{"compound": "zabuyelite (lithium carbonate)", "method": "r²SCAN+rVV10", "average volume per atom [Å³ per atom]": 9.7, "expt.": "volume 9.74 Å³/atom (diffraction)"}